Computed values

LDA run on Sn₃S₂Se₄, neutral Sn antisite on the Se site (site 2 of 2) in a sheet, 27 atoms per supercell (remark: doubtful) finished: ionization potential = 5.4 eV
HISS run on strontium peroxide (SrO₂) in Immm, (110) facet, 9.1 Å thick layer (remark: doubtful: it includes the strain energy of another functional's geometry) finished: surface energy = 0.5 J/m²
HISS run on (100) GaIn₃ScN₅ surface in Imm2, 3.4 Å thick layer (remark: doubtful: the cells may differ in a second way, such as a distortion that only some of them made, so their differences needn't come from the stated change) finished: theoretical smallest direct gap = 2.535 eV
r2SCAN run on VAg₃Se₄ in P4̄3m, neutral Se antisite on the Ag site, 32 atoms per supercell finished: theoretical widest gap near the Fermi level = 0.263 eV, theoretical gap between filled and empty levels = 0.263 eV
SG4 run on Al₃Ga₂InAs₆ in R3, Si atom occupying an As lattice site (site 2 of 4), on 1 of 24 sublattice sites finished: substitution energy = 1.8 eV
MACE-MPA-0 (machine-learned potential) run on CoMgAs in Pnma finished: energy of formation = -0.4 eV per atom
r2SCAN+SOC run on Pt₃Sc₂Mg₂ in R3̄m (remark: doubtful: it includes the strain energy of another functional's geometry) finished: energy of formation = -1.1 eV per atom
PBEsol+DMFT run on Ni₅Pd₂CoFe in Cm finished: largest lasting moment of a d shell in the paramagnet = 2.703 μB, largest instantaneous moment of a d shell = 2.878 μB
HSE06 run on YSc2Pd3 in P4/mmm, (110) surface, 4.7 Å film finished: work function = 3.2 eV
HSE06 run on Al₂In₂N₃P in P3m1, neutral vacant Al site (site 1 of 2), 32 atoms per supercell, pure elements as reference (remark: doubtful: it includes the strain energy of another functional's geometry) finished: defect formation energy = 5.1 eV
PBEsol run on W₂Cr₃ in C2/m finished: energy of formation = 0.1 eV per atom
PBEsol run on GaBPAs in R3m, Zn atom occupying a Ga lattice site, 1 in every 7, with -1.2% equibiaxial strain parallel to (0001) in the ordered crystal's frame (remark: doubtful) finished: substitution energy = 0.4 eV
MACE-MPA-0 (machine-learned potential) run on Nb₅Ta₃C₄N₄ in Cm, P atom occupying a N lattice site (site 4 of 4), on 1 of 12 sublattice sites finished: substitution energy = 1.4 eV
PBEsol run on SrSe₂ in C2/c, P atom occupying a Se lattice site, on 1 of 16 sublattice sites finished: net spin moment of the cell = 1 μB, largest spin moment on one atom = 0.277 μB
HSE06 run on CoNa₂F₂Cl₂ in C2/m, Se atom occupying a Cl lattice site, on 1 of 8 sublattice sites (remark: doubtful: the moment doesn't fit the electron count, so bands are partly filled on this k-mesh) finished: theoretical widest gap near the Fermi level = 2.974 eV, theoretical gap between filled and empty levels = 0.000 eV, net spin moment of the cell = 12 μB, largest spin moment on one atom = 2.705 μB
PBEsol run on (100) Hg₄CdSTe₄ surface in Imm2, 6.8 Å thick layer finished: ionization potential = 5.1 eV
PBEsol run on AlIn₃P₃As in Cm, neutral vacant As site (site 2 of 2), 32 atoms per supercell, pure elements as reference (remark: doubtful: it relaxed to a cell whose proportions differ from the given one's by over 8%) finished: defect formation energy = 2.9 eV
r2SCAN run on (100) Nb₂Si surface in I4/mcm, 12.3 Å thick layer finished: theoretical band gap = 0.0 eV
r2SCAN run on (101̄0) ε-Fe₃Ge surface, 4.4 Å thick layer finished: density of states within about 0.2 eV of the Fermi level = 0.615 states/eV per atom, spin polarisation near the Fermi level = -22.17 %, largest spin moment on one atom = 2.687 μB
HSEsol run on Sn₂Nb in I4/mmm finished: theoretical band gap = 0.0 eV [experiment: Sn2Nb (Fddd): band gap = 0 eV (a metal, no gap)]
r2SCAN run on NbPdGa in I4mm finished: volume = 16 Å³ per atom
r2SCAN run on (112̄0) NbTa₂HfN₄ surface in P3m1, 6.0 Å thick layer finished: surface energy = 2.6 J/m²
optB88-vdW run on TaNaOCl₄ in C2/m, freestanding sheet, 2 ML (remark: doubtful: the cells may differ in a second way, such as a distortion that only some of them made, so their differences needn't come from the stated change) finished: mean electron mass = 1.01 electron masses
PBEsol run on (100) AgLi₂NaI₄ surface in I4̄2m, 13.2 Å thick layer finished: theoretical smallest direct gap = 2.539 eV
r2SCAN run on VTi₂O₄ in Fdd2 (remark: doubtful) finished: theoretical band gap = 0.0 eV
HSE06 run on (100) MoW₃C₄ surface in Imm2, 4.3 Å thick layer finished: work function = 4.5 eV
HSE06 run on PrCd2 in P6/mmm finished: density of states within about 0.2 eV of the Fermi level = 0.517 states/eV per atom, spin polarisation near the Fermi level = 39.80 %, largest spin moment on one atom = 2.500 μB
v2-sregTM run on Mn4CrO8 in C2/m, Zn substituting for Mn (site 2 of 3), 1 in 8 (remark: not the ground state) finished: density of states within about 0.4 eV of the Fermi level = 0.216 states/eV per atom, spin polarisation near the Fermi level = -53.16 %, net spin moment of the cell = 30.63 μB, largest spin moment on one atom = 4.344 μB
r2SCAN run on PtMn₂Ge in P4/mmm, Zn atom occupying a Ge lattice site, on 1 of 8 sublattice sites (remark: doubtful) finished: net spin moment of the cell = 62.33 μB
r2SCAN+SOC run on Ta₂HfK₃O₉ in P3̄m1, neutral vacant K site (site 1 of 2), 45 atoms per supercell finished: density of states within about 0.4 eV of the Fermi level = 0.451 states/eV per atom
HSE06 run on alpha-copper indium diselenide, Pt atom occupying a Cu lattice site, on 1 of 8 sublattice sites finished: theoretical gap between filled and empty levels = 0.000 eV
B1WC run on RuLaBa₂O₆ in P1̄, As atom occupying an O lattice site (site 3 of 3), on 1 of 18 sublattice sites (remark: not the ground state) finished: theoretical widest gap near the Fermi level = 0.547 eV, theoretical gap between filled and empty levels = 0.000 eV, net spin moment of the cell = 8 μB, largest spin moment on one atom = 1.926 μB